BaPd2P2 (P4/mmm, No. 123)
functional: LDA (VWN)
remark: doubtful
D(E) averaged from about 0.2 eV below to about 0.2 eV above EF: 0.332 states/eV per atom

SiO2 (Pna21)
functional: DFT (LDA)
E_f: -3.14 eV per atom
measured: SiO2 (P3121): formation enthalpy = -910.9 kJ/mol (298 K, Kubaschewski thermochemical tables)

W2S3Se, atomically thin sheet, +1.5% uniaxial strain along the shortest lattice vector, other dimensions fixed
functional: DFT-PBEsol
remark: doubtful
valence band maximum below the vacuum level: 5.39 eV

HfSnS4 (Cmmm, No. 65), under uniaxial strain of +0.75% in the [100] direction
functional: DFT-PBEsol
D(E) averaged from about 0.2 eV below to about 0.2 eV above EF: 0.075 states/eV per atom
strain-induced change in total energy: 0.601 meV/atom
applied uniaxial stress (σ > 0 for tension): 1.261 GPa